First-principles data

NaNbS2 (No. 187) by LAK => average volume per atom 18.5 A^3/atom [expt.: NaNbS2 (P63/mmc): volume 17.81 Å³/atom (diffraction)]
Sr2CaGa2As4 (No. 12) by PET-MAD-S 1.6 (machine-learned potential) => E_f -1.02 eV atom⁻¹